CrB-type WB; HISS; lowest optical phonon at the zone centre (negative if imaginary) 166.8 cm⁻¹
TaMoIrPt in Pmmm; DFT (PBEsol); lowest optical phonon at the zone centre (negative if imaginary) 103.9 cm⁻¹; electron-phonon coupling constant λ 0.311; electrons' mean free path at 300 K 11.38 nm
Al1 B2 In1 P4 in Pmm2, at a pressure of 7.5 GPa; HSE06 hybrid DFT; lowest optical phonon at the zone centre (negative if imaginary) 87.33 cm⁻¹
Cl1 H4 Na5 in Immm; HSE06 hybrid DFT; lowest optical phonon at the zone centre (negative if imaginary) -26.76 cm⁻¹
Al4 P3 Sb1 in Amm2; optPBE-vdW; lowest optical phonon at the zone centre (negative if imaginary) 63.96 cm⁻¹
rhombohedral LaGaO<sub>3</sub>, at a pressure of 15 GPa; DFT (PBEsol); lowest optical phonon at the zone centre (negative if imaginary) 24.30 cm⁻¹
Ca1 F6 In1 V1 in P312, ε_[0001] = -2.25%, uniaxial; HSEsol; lowest optical phonon at the zone centre (negative if imaginary) 54.89 cm⁻¹
Ca1 O6 Zn5 in P31m; rigid-ion Morse (force field); lowest optical phonon at the zone centre (negative if imaginary) 110.2 cm⁻¹
Ti3AuN2 in P63/mmc; MACE-MPA-0 (machine-learned potential); lowest optical phonon at the zone centre (negative if imaginary) 42.91 cm⁻¹
Br4 S3 Se1 Zn4 in P1; r2SCAN meta-GGA; lowest optical phonon at the zone centre (negative if imaginary) 38.95 cm⁻¹; mean electronic relative permittivity 4.592; long-wavelength refractive index (mean over directions) 2.143
KTlS in P21/m; r2SCAN meta-GGA; lowest optical phonon at the zone centre (negative if imaginary) 45.53 cm⁻¹
BN in Fmm2; rVV10; lowest optical phonon at the zone centre (negative if imaginary) 751.7 cm⁻¹
tetragonal Fe2B in I4/mcm; DFT (PBEsol); lowest optical phonon at the zone centre (negative if imaginary) 165.9 cm⁻¹
Ge1 Hf1 O8 Pb2 in Cmmm; DFT (PBEsol); lowest optical phonon at the zone centre (negative if imaginary) 67.05 cm⁻¹; mean lattice thermal conductivity at 300 K 8.477 W/(m K); mean lattice thermal conductivity at 300 K with a single isotope of each element 8.506 W/(m K)
As1 Ba1 Ir1 O6 in P312; DFT (PBEsol); lowest optical phonon at the zone centre (negative if imaginary) 86.71 cm⁻¹
Mo4 Nb1 Ti1 in P-3m1; r2SCAN meta-GGA; lowest optical phonon at the zone centre (negative if imaginary) 175.3 cm⁻¹
Al1 Ba3 F1 O4 in I4/mcm; DFT (PBEsol); lowest optical phonon at the zone centre (negative if imaginary) 35.74 cm⁻¹; mean electronic relative permittivity 3.833; long-wavelength refractive index (mean over directions) 1.958; birefringence (extraordinary less ordinary index) -0.014
perovskite LaScO<sub>3</sub>, (001) biaxial strain, ε = +1.6%; DFT (PBEsol); lowest optical phonon at the zone centre (negative if imaginary) 89.19 cm⁻¹; mean electronic relative permittivity 5.060; long-wavelength refractive index (mean over directions) 2.249; vs observed: LaScO3 (Pnma): refractive index = 2.11 (film, ellipsometry at 400 nm)
Cd3 Mg2 Se5 in R-3m; HSE06 hybrid DFT; lowest optical phonon at the zone centre (negative if imaginary) 38.81 cm⁻¹
Cd1 Mg1 S1 Se1 in P4/mmm; DFT-LDA; lowest optical phonon at the zone centre (negative if imaginary) 64.57 cm⁻¹
Ge5C in P21, +3% uniaxial strain along [010]; PET-MAD-S 1.6 (machine-learned potential); lowest optical phonon at the zone centre (negative if imaginary) 56.60 cm⁻¹
B8 BaO, (10-10) biaxial strain, ε = +2%; rigid-ion Morse (force field); lowest optical phonon at the zone centre (negative if imaginary) 79.42 cm⁻¹
Pt5Ag in Cmmm; DFT (PBEsol); lowest optical phonon at the zone centre (negative if imaginary) 101.8 cm⁻¹
Co1 Sn2 in I4/mcm, +2.4% strain along [100], no Poisson relaxation; DFT (PBEsol); lowest optical phonon at the zone centre (negative if imaginary) 100.3 cm⁻¹